Calculated properties

## Mg4VO5 [I4/m, no. 87]
r²SCANh results
magnetic moment: 0.00 μ_B/atom

## magnesium orthotellurate (Mg3TeO6) [R-3, no. 148]
the study of doping limits (r²SCAN, against HSE06's band edges) results
upper limit of the Fermi level under n-type doping, measured down from the CBM: 0.55 eV

## orthorhombic bismuth(III) selenide [Pnma, no. 62], neutral V_{Se}, Se-rich
r²SCAN+D4 results
formation energy: 1.81 eV

## In2BiSe [I41/amd], (101) surface
r²SCAN+rVV10 results
remark: perhaps lowered by a distortion
surface energy: 0.52 J/m^2

## Cr2B [Fddd], (012) surface
r2SCAN results
E_vac − EF: 4.44 eV
expt.: Cr2B (Fddd): work function = 2.46 eV (extrapolated to 0 K from linear high-temperature dependence)

## Bi7AlTi16O44 [P1, no. 1]
r²SCANh results
atomic volume: 12.1 Å3/atom

## AgAu5Ga(001) [P4/mmm, no. 123]
RPA, on RPBE's structures results
ΔE_ads of CO at the RPA level: -0.06 eV

## TiWAl6(112) [P4/mmm, no. 123]
r2SCAN results
surface energy: 1.60 J/m^2

## NdMn4Si2 [P42/mnm, no. 136]
r2SCAN results
atomic volume: 16.8 Å3/atom

## spinel magnesium orthogermanate
HSE06 results
computed E_gap: 5.19 eV
expt.: Mg2GeO4 (spinel, Fd-3m): optical gap = 5.1 eV (film, spectroscopic ellipsometry)

## Na2Mg5(PO4)4 [P-1, no. 2]
HSE06 results
computed minimum direct band gap: 7.03 eV

## antiperovskite Sr3PbO [Pm-3m]
RPBE results
remark: −0.93 eV on another face
E_ads(O) from RPBE: -1.44 eV

## zirconium disulfide (ZrS2) [P-3m1, no. 164]
HSE06+D3 results
computed minimum direct band gap: 2.21 eV
computed band gap including spin-orbit coupling: 1.37 eV
calculated density: 4.02 g/cm3
energy above the lowest-energy combination of other phases: -47 meV atom⁻¹
expt.: band gap = 1.82 eV, density = 3.82 g/cm³ (hexagonal, theoretical density)

## Ti3Sn2 [P4/mbm], no spin
r2SCAN results
atomic volume: 19.4 Å3/atom

## Cs2Pb2Te3(310) [I213, no. 199]
r²SCAN+rVV10 results
surface energy: 0.21 J/m^2

## Mg3MoN4 [Pmn21]
r²SCAN+rVV10 results
calculated density: 3.68 g/cm3
energy above the lowest-energy combination of other phases: -62 meV atom⁻¹
cohesive energy: 4.86 eV atom⁻¹

## As2Te2Se [R-3m, no. 166]
r²SCAN+D4 results
modulus of rigidity: 22 GPa
elastic modulus: 53 GPa

## CuC3N3H4Br [P-1, no. 2]
r²SCAN+D4 results
atomic volume: 11.9 Å3/atom
expt.: volume = 12.20 Å³/atom (203 K, diffraction)

## Mg4Ga7AlSn4N16 [I-4], (101) surface
r2SCAN results
remark: may be polar
surface energy: 2.27 J/m^2

## ordered Ba0.2Sr0.8O [C2/m, no. 12]
a fit to the RPA's screening (on r²SCAN's bands) results
screening parameter μ: 1.37 Å⁻¹

## BaLa2MgO5 [I4/mcm, no. 140]
r²SCAN+rVV10 results
formation energy from the elements: -3.37 eV atom⁻¹

## K2SrTa2O7 [I4/mmm, no. 139]
r²SCAN+rVV10 results
formation energy from the elements: -3.06 eV atom⁻¹

## FeB-type titanium monosilicide(210)
BEEF-vdW, on RPBE's structures results
adsorption energy ΔE_O calculated with the BEEF-vdW functional: -1.50 eV

## C15 CaPt2(111) [Fd-3m, no. 227]
r2SCAN results
surface energy: 1.40 J/m^2